Calculated properties

We ran MACE-MPA-0 (machine-learned potential) on ZrRuFeSn [F4̄3m] (+2.4% uniaxial strain along [110], other dimensions held) (remark: without LO-TO splitting) and found that its highest Γ-point phonon frequency is 191 cm^-1.
When MnCo2Pb3 [Cmmm] is calculated with GGA-PBEsol (remark: without LO-TO splitting), the highest Γ-point phonon frequency is 222 cm^-1.
When LiInTe₂ [P3̄m1] is calculated with GGA-PBEsol (remark: without LO-TO splitting), the highest Γ-point phonon frequency is 250 cm^-1.
We ran PET-OMat-S (machine-learned potential) on Ga₃AlP₃Sb [R3m] (on the lattice of Ga3AlP3As) (remark: without LO-TO splitting) and found that its highest Γ-point phonon frequency is 461 cm^-1.
When K₂CaHfS₄ [P2/m] is calculated with PET-OMat-S (machine-learned potential) (remark: without LO-TO splitting), the highest Γ-point phonon frequency is 306 cm^-1.
We ran N12 on AgAlSiS4 [I-4] (+0.5% biaxial strain in the (001) plane) (remark: without LO-TO splitting) and found that its highest Γ-point phonon frequency is 532 cm^-1.
When Mg₇Se₃Te₄ [R3m] is calculated with r²SCAN (remark: without LO-TO splitting), the highest Γ-point phonon frequency is 323 cm^-1.
When LaAuGa₆ [P4/mmm] (at 5 GPa) is calculated with PET-OMAD-S (machine-learned potential) (remark: without LO-TO splitting), the highest Γ-point phonon frequency is 275 cm^-1.
When Al₂B₂AsBi₃ [C2] (on the lattice of Ga2B2AsBi3) is calculated with SevenNet-0 (machine-learned potential) (remark: doubtful: it relaxed to a cell whose proportions differ from the given one's by over 8%; without LO-TO splitting), the highest Γ-point phonon frequency is 582 cm^-1.
We ran GGA-PBEsol on ZrNi₂Si₂ [I4/mmm] (remark: without LO-TO splitting) and found that its highest Γ-point phonon frequency is 500 cm^-1.
When TiCu₅ [Cmmm] is calculated with GGA-PBEsol (remark: without LO-TO splitting), the highest Γ-point phonon frequency is 265 cm^-1.
We ran GGA-PBEsol on Mg₂STe [P3m1] (+2.25% biaxial strain in the (0001) plane, other dimensions held) (remark: without LO-TO splitting) and found that its highest Γ-point phonon frequency is 326 cm^-1.
When Ir₅In [P6̄2m] is calculated with GGA-PBEsol (remark: without LO-TO splitting), the highest Γ-point phonon frequency is 202 cm^-1.
We ran DFT-LDA on black P [Cmce] (remark: without LO-TO splitting) and found that its highest Γ-point phonon frequency is 456 cm^-1. In the lab, it shows a highest zone-centre phonon of 467 cm⁻¹ (orthorhombic A17 black phosphorus, Raman).
We ran HSE on Sr₃NF₃ [P2₁/m] (on the lattice of Ba3NF3) (remark: without LO-TO splitting) and found that its highest Γ-point phonon frequency is 416 cm^-1.
When Mg₃BiClI₂ [Pm] is calculated with r²SCAN (remark: without LO-TO splitting), the highest Γ-point phonon frequency is 290 cm^-1.
We ran SOGGA on CdHgZn₂S₄ [P4̄2m] (remark: without LO-TO splitting) and found that its highest Γ-point phonon frequency is 306 cm^-1.
When Ca₂HfZrP₄ [P2/m] is calculated with r²SCAN (remark: without LO-TO splitting), the highest Γ-point phonon frequency is 335 cm^-1.
When SrRhFeB₂ [I4̄m2] is calculated with HSE (remark: doubtful: a missing or small moment may come from starting with too little spin, or none; without LO-TO splitting), the highest Γ-point phonon frequency is 693 cm^-1.
When CsKS [P42/mmc] is calculated with PBEsol+D3(BJ) (remark: without LO-TO splitting), the highest Γ-point phonon frequency is 192 cm^-1.
We ran EAM (force field) on Ni₂PtPd [P4/mmm] (remark: without LO-TO splitting) and found that its highest Γ-point phonon frequency is 258 cm^-1.
We ran HSE on SrNiSi [P4/nmm] (-1% biaxial strain in the (001) plane) (remark: without LO-TO splitting) and found that its highest Γ-point phonon frequency is 359 cm^-1.
We ran DFT-LDA on Te [P3₁21] (+4.5% shear strain between [0001] and [1-100]) (remark: doubtful: it relaxed to a cell whose proportions differ from the given one's by over 8%; without LO-TO splitting) and found that its highest Γ-point phonon frequency is 128 cm^-1. Measurements on unstrained Te (P3221) find a highest zone-centre phonon of 141 cm⁻¹ (Raman at room temperature).
We ran MEAM (force field) on B2 PdAl [Pm3̄m] (+3.38% shear strain between [110] and [001]) (remark: without LO-TO splitting) and found that its highest Γ-point phonon frequency is 278 cm^-1.
When ZrVSe₂Te₂ [P2/m] is calculated with r2SCAN+rVV10 (remark: without LO-TO splitting), the highest Γ-point phonon frequency is 254 cm^-1.
When Ag₂ZnSiS₂Se₂ [Fmm2] (on the lattice of Ag2CdSiS2Se2) is calculated with PET-OMAD-S (machine-learned potential) (remark: without LO-TO splitting), the highest Γ-point phonon frequency is 428 cm^-1.
When B19 TiAu [Pmma] (-1% biaxial strain in the (100) plane) is calculated with HSE (remark: without LO-TO splitting), the highest Γ-point phonon frequency is 231 cm^-1.
When La3YB4S12 [Pm] is calculated with r²SCAN (remark: without LO-TO splitting), the highest Γ-point phonon frequency is 961 cm^-1.
We ran SevenNet-0 (machine-learned potential) on CaIr₂Al₃ [P4/mmm] (remark: doubtful: it relaxed to a cell whose proportions differ from the given one's by over 8%; without LO-TO splitting) and found that its highest Γ-point phonon frequency is 348 cm^-1.
When K2TeBr6 [I4/m] is calculated with GGA-PBEsol (remark: without LO-TO splitting), the highest Γ-point phonon frequency is 195 cm^-1.
We ran GGA-PBEsol on Rb₆OPo₂ [P3̄m1] (remark: without LO-TO splitting) and found that its highest Γ-point phonon frequency is 251 cm^-1.
We ran PET-MAD-S 1.6+D3(BJ) (machine-learned potential) on LiYOS [P4/nmm] (remark: without LO-TO splitting) and found that its highest Γ-point phonon frequency is 573 cm^-1.